AgNi3(HPO4)2(PO4) (C2/c): theory against experiment

Volume. Calculations give 10.05 Å³/atom with r²SCAN+U. Measurements give 10.13 Å³/atom (293 K, diffraction).